Calculated properties

Task: estimate the SevenNet-0 (machine-learned potential) result for SnGeSi4O12 [C222, #21].
Answer: formation energy from the elements -2.37 eV/atom

Task: estimate the PBEsol result for orthorhombic PdSi.
Answer: cell parameter a 5.544 Å, unit-cell parameter b 3.447 Å, c 6.087 Å, D_calc 7.680 g/cc, average nearest-neighbor distance 2.431 Å and minimum atomic pair distance r_min 2.431 Å
When PdSi (Pnma) is measured, a = 5.65, b = 3.4, c = 6.15 Å (powder, X-ray diffraction, on the paper's own axes) and the density is 7.69 g/cm³.

Task: estimate the MACE-MPA-0 (machine-learned potential) result for the (11-20) face of LaYO3 [P3m1, #156] (5.7 Å film).
Answer: surface energy σ 1.20 J/m2

Q: What does MACE-MPA-0 (machine-learned potential) give for Fe substituting for vanadium (Fe_V) in cubic V3Si (1 in 24)?
A: The ΔE_sub is -0.02 eV.

Task: estimate the SevenNet-l3i5+D3(BJ) (machine-learned potential) result for BaSr3Sn4O8 [P1, #1].
Answer: polycrystalline shear modulus in the Voigt-Reuss-Hill approximation 23.80 GPa, Young's modulus E in the Hill approximation 61.05 GPa, highest Γ-point phonon frequency of the simulation cell 457.0 cm^-1, isotropic Poisson ratio (VRH) 0.283, aggregate compressional wave velocity V_P 3.674 km/s and transverse wave speed c_T in a polycrystalline solid 2.022 km/s

Q: What does HSE06@PBE give for Ca4Zr4S11O [P1]?
A: The theoretical band gap is 2.47 eV.

Task: estimate the r²SCAN result for the (100) face of Ta2Nb3WC6 [C2/m, #12] (14.1 Å film).
Answer: density of states within about 0.2 eV of the Fermi energy 0.349 states/eV per atom

Task: estimate the LDA result for Te substituting for Br (Te_Br) in SbSBr [Pnma, #62] (1 in 8) (remark: doubtful: the moment doesn't fit the electron count, so bands are partly filled on this k-mesh).
Answer: net magnetic moment of the simulation cell (spin only) 0.619 μ_B and max. atomic spin moment m_s 0.228 μ_B

Q: What does PBE give for Sn substituting for N (Sn_N) in Ga2NAs [R3m, #160] (1 in 7)?
A: The density of states within about 0.4 eV of the Fermi energy is 0.143 states/eV per atom.

Task: estimate the PBE result for the (100) face of ZrTiO4 [I-4m2, #119] (7.8 Å film).
Answer: E_vac − E_CBM 3.86 eV

Q: What does PBEsol give for a neutral Si-on-Nb antisite (Si_Nb) in Be2YNbSi2 [P-3m1, #164] (under +2% of biaxial strain in the (0001) plane (on the ordered crystal's own axes), 24-atom cell)?
A: The average outward movement of the atoms coordinating the defect site is -0.020 Å and the largest host-atom relaxation distance is 0.051 Å.

Q: What does PBEsol give for Hg3ZnS2Se2 [Pmm2]?
A: The atomic volume is 25.4 Å3/atom.